TiSiC2 [P6_3mc, No. 186], (0001)-plane biaxial strain: -2%
functional: DFT (PBE)
V/N: 11.6 Å3/atom

rhombohedral Sb [R-3m]
functional: PET-OMat-S (machine-learned potential)
V/N: 32.0 Å3/atom
expt.: volume = 30.21 Å³/atom (299 K, diffraction)

InGa2Al2Sb5 [R3m, No. 160]
functional: PET-OMat-S (machine-learned potential)
V/N: 31.4 Å3/atom

TiSi3O8 [P-3m1, No. 164], P3m1 configuration, 20% heteroatomic pairs
functional: MACE-MPA-0+D3(BJ) (machine-learned potential)
V/N: 18.7 Å3/atom

monoclinic HfO2 [P21/c]
functional: MACE-MPA-0 (machine-learned potential)
V/N: 11.8 Å3/atom
expt.: volume = 11.53 Å³/atom (diffraction)

Sc2InGaO6 [R3, No. 146], (0001)-plane biaxial strain: +0.5%
functional: DFT (r2SCAN)
V/N: 11.6 Å3/atom

TiSnO4 [Pmma, No. 51]
functional: rigid-ion Morse (force field)
V/N: 26.0 Å3/atom

MgZnO2 [R-3m], -2.25% uniaxial strain along [0001]
functional: rigid-ion Morse (force field)
V/N: 9.2 Å3/atom

K3Cd2Cl7 [I4/mmm, No. 139], (100)-plane biaxial strain: -1.5%
functional: MACE-MPA-0 (machine-learned potential)
V/N: 29.9 Å3/atom

ZnO [F-43m, No. 216]
functional: r2SCAN+D3(BJ)
V/N: 11.6 Å3/atom
expt.: ZnO (P63mc): volume = 11.80 Å³/atom (diffraction)

MgCd2S3 [Pmn2_1, No. 31]
functional: PET-OMAD-S (machine-learned potential)
V/N: 24.0 Å3/atom

MnO [P4_2/mmc, No. 131]
functional: MACE-MPA-0 (machine-learned potential)
remark: not the ground state
V/N: 13.6 Å3/atom
expt.: MnO (Fm-3m): volume = 10.97 Å³/atom (diffraction)

CuZr [Cmcm], +1.5% biaxial strain in the (100) plane
functional: DFT (PBEsol)
V/N: 17.1 Å3/atom

β-Si3N4 [P6_3/m, No. 176]
functional: PET-OMat-S (machine-learned potential)
V/N: 10.6 Å3/atom
expt.: volume = 10.39 Å³/atom (200 K, diffraction)

orthorhombic TiNiSi [Pnma], +3% biaxial strain in the (100) plane
functional: PET-MAD-S 1.6 (machine-learned potential)
V/N: 13.5 Å3/atom
expt.: unstrained TiNiSi (Pnma): volume = 13.19 Å³/atom (diffraction)

BaSnO3 [Imma, No. 74]
functional: PBE+rVV10L
V/N: 14.4 Å3/atom
expt.: BaSnO3 (Pm-3m): volume = 13.87 Å³/atom (diffraction)

TaNbB2 [R-3m]
functional: MACE-MPA-0 (machine-learned potential)
V/N: 12.2 Å3/atom

famatinite Cu3SbS4, (001)-plane biaxial strain: +0.75%
functional: DFT (r2SCAN)
V/N: 19.5 Å3/atom
expt.: unstrained Cu3SbS4 (I-42m): volume = 19.55 Å³/atom (diffraction)

Si3C2Ge [P6_3mc, No. 186]
functional: TPSS
V/N: 13.0 Å3/atom

AuCuIn2 [P-3m1, No. 164]
functional: PET-OMat-S (machine-learned potential)
V/N: 21.3 Å3/atom

Zr7N4O8 [P-1, No. 2]
functional: SevenNet-l3i5 (machine-learned potential)
V/N: 12.7 Å3/atom

Y3Sc4InN8 [Pm, No. 6], under an applied pressure of 1.5 GPa
functional: MACE-MPA-0 (machine-learned potential)
V/N: 12.8 Å3/atom

Ca2Y2CP2 [P-6m2, No. 187]
functional: PET-MAD-S 1.6 (machine-learned potential)
V/N: 24.7 Å3/atom

BiCoS3 [P4mm]
functional: rev-vdW-DF2
V/N: 19.8 Å3/atom

W3MoO12 [Cmmm]
functional: DFT-LDA
V/N: 13.6 Å3/atom

ScInAl2O6 [R3, No. 146]
functional: DFT (PBE)
V/N: 10.6 Å3/atom

MoRu [P-6m2]
functional: DFT (PBEsol)
V/N: 14.3 Å3/atom

MgCd2ZnS4 [P3m1, No. 156], (0001)-plane biaxial strain: +1%
functional: DFT (PBEsol)
V/N: 23.1 Å3/atom

FePt3Ni2 [P2/m, No. 10], (001)-plane biaxial strain: -0.8%
functional: EAM (force field)
V/N: 12.6 Å3/atom

HfZr2TiO8 [Cm, No. 8]
functional: WC
V/N: 13.5 Å3/atom

InScO3 [R32, No. 155]
functional: DFT-LDA
V/N: 11.9 Å3/atom

CoIr2Si6 [P-3m1, No. 164], ε_[1-100] = +2%, uniaxial
functional: PET-MAD-S 1.6 (machine-learned potential)
V/N: 14.4 Å3/atom